Within r2SCAN+rVV10, Ge5H10N2Te2 (space group C2/c) (at 6 GPa) is found to have an effective mass of electrons of 0.67 m_0.
Co2AgNi5 intermetallic (space group P2) (+1.5% biaxial strain parallel to (001)) was studied in DFT (PBEsol), where its average DOS within approximately ±0.2 eV of the Fermi level equals 1.289 states/eV per atom, its spin polarisation of the electronic states near the Fermi level equals -74.03 %, its largest local magnetic moment (spin contribution) equals 1.728 Bohr magnetons, its energy difference ΔE with respect to the unstrained lattice equals 5.969 meV atom⁻¹ and its direction-averaged in-plane stress σ_ip (positive for tension) equals 5.679 GPa.
YSc3InN5 (yttrium scandium indium nitride) (space group Imm2) was studied in BEEF-vdW, where its computed band gap equals 0.7 eV.
Within MS1, SrAg2CuF8 (strontium silver copper fluoride) (space group I-4) is found to have an average DOS within approximately ±0.4 eV of the Fermi level of 0.286 states/eV per atom, a spin polarisation of the electronic states near the Fermi level of 37.17 % and a largest local magnetic moment (spin contribution) of 0.720 Bohr magnetons.
Within PET-OMat-S (machine-learned potential), Ti2Nb2FeAl7 intermetallic (space group Imm2) is found to have a Voigt–Reuss–Hill shear modulus of 67.40 GPa, a Hill-averaged Young's modulus of 170.3 GPa, a Poisson's ratio ν_H in the Hill approximation of 0.263, a longitudinal wave velocity of the polycrystalline aggregate of 6.721 km s⁻¹, a shear sound speed (polycrystalline) of 3.810 km s⁻¹ and a Debye temperature Θ_D from the average sound velocity of 503.9 K.
Within r2SCAN meta-GGA, Au4AgSb (gold silver antimonide) (space group C2/m) is found to have a crystal density of 14.93 g/cc, a mean nearest-neighbour distance of 2.902 Å, a lattice parameter along the a axis of 4.939 Å, a unit cell dimension b of 9.736 Å, a lattice parameter c of 4.881 Å and a lattice angle β of the conventional cell of 105.4 °.
Within DFT (PBEsol), MgFeO2 (magnesium iron oxide) (space group P4/mmm) is found to have a magnetic moment of 1.0 μB per atom.
Within HSE06 hybrid DFT, RhSn2 intermetallic (space group Cmce) (uniaxially strained by -1% along [100]) is found to have a computed band gap of 0.0 eV. Measurements on unstrained RhSn2 (C16, I4/mcm) find a band gap of 0 eV (a metal, no gap).
InAlPAs (space group Pmm2) (uniaxially strained by +1.5% along [001]) was studied in DFT (PBEsol), where its lowest optical-branch frequency at the BZ center (negative for an imaginary mode) equals 76.55 cm⁻¹.
polar orthorhombic hafnium dioxide (space group Pca21) (under +1.12% shear between [010] and [001]) was studied in HISS+SOC, where its computed band gap equals 6.9 eV. When HfO2 (phase not stated) is measured, the band gap is 6.0 eV (gate dielectric).
Within DFT (PBEsol), Mg6Te5Se (space group C2/m) (under +1.2% shear between [001] and [010]) (remark: doubtful) is found to have a directional harmonic mean hole mass ⟨1/m_h*⟩⁻¹ of 0.319 m_0.
Sc4FePt intermetallic (space group P4/mmm) was studied in DFT (PBEsol), where its R(589 nm) equals 48.88 %, its refractive index at 589 nm equals 2.485, its refractive index at 193 nm equals 1.148 and its extinction coefficient at 193 nm equals 2.240.
PbCd2S3 (lead cadmium sulfide) (space group P3m1) was studied in MACE-MPA-0 (machine-learned potential) (remark: without LO-TO splitting), where its ω_max(Γ) equals 273 cm⁻¹.
Within DFT-LDA, NiNb2Se6 (nickel niobium selenide) (space group C2/m) is found to have an average DOS within approximately ±0.2 eV of the Fermi level of 0.260 states/eV per atom.
Within DFT (PBEsol), Ta11W intermetallic (space group Cmmm) is found to have an average DOS within approximately ±0.4 eV of the Fermi level of 1.207 states/eV per atom.
Within TM, ZrCo2SiGe (space group I4mm) (remark: doubtful: it includes the strain energy of another functional's geometry) is found to have an E_f of -0.8 eV atom⁻¹.
BaMgAuSi2 (barium magnesium gold silicide) (space group I-4m2) was studied in r2SCAN-L, where its average volume per atom equals 22 Å³/atom.
neptunium dihydride (space group Fm-3m) (+1.6% biaxial strain parallel to (001)) was studied in MACE-MPA-0 (machine-learned potential) (remark: not the ground state), where its average volume per atom equals 12 Å³/atom.
Within HSE06 hybrid DFT, Y2Cr2C3 (yttrium chromium carbide) (space group C2/m) (-1% biaxial strain parallel to (001)) is found to have an average volume per atom of 13 Å³/atom.
Within DFT-LDA, TiRuRhTl (space group F-43m) is found to have an average DOS within approximately ±0.2 eV of the Fermi level of 0.185 states/eV per atom, an average Fermi velocity of 3.545 10⁵ m/s, a Voigt–Reuss–Hill shear modulus of 73.95 GPa, a Hill-averaged Young's modulus of 199.2 GPa, a c11 of 294.7 GPa and a c12 of 177.2 GPa.
Within DFT (PBEsol), sodium monouranate (space group Pbam) (under +1.5% shear between [100] and [010]) (remark: without LO-TO splitting) is found to have an ω_max(Γ) of 747 cm⁻¹.
Within MACE-MPA-0 (machine-learned potential), L21 Co2MnGa is found to have an E_f of -0.3 eV atom⁻¹. Experimentally, it has a formation enthalpy of -120 kJ/mol (powder, 298 K, high-temperature direct synthesis calorimetry).
Within r2SCAN meta-GGA, TiCrAlC (titanium chromium aluminum carbide) (space group P-3m1) is found to have an E_f of -0.4 eV atom⁻¹.
α-tetrafluoromethane (at 2 GPa) was studied in HSE06+D3 (remark: doubtful: two programs disagree under rVV10), where its lattice parameter along the a axis equals 8.120 Å, its unit cell dimension b equals 4.051 Å, its lattice parameter c equals 8.138 Å and its volumetric change equals -15.28 %. Measurements on CF4 (C2/c) find a = 8.435, b = 4.32, c = 8.48 Å (diffraction, on the paper's own axes).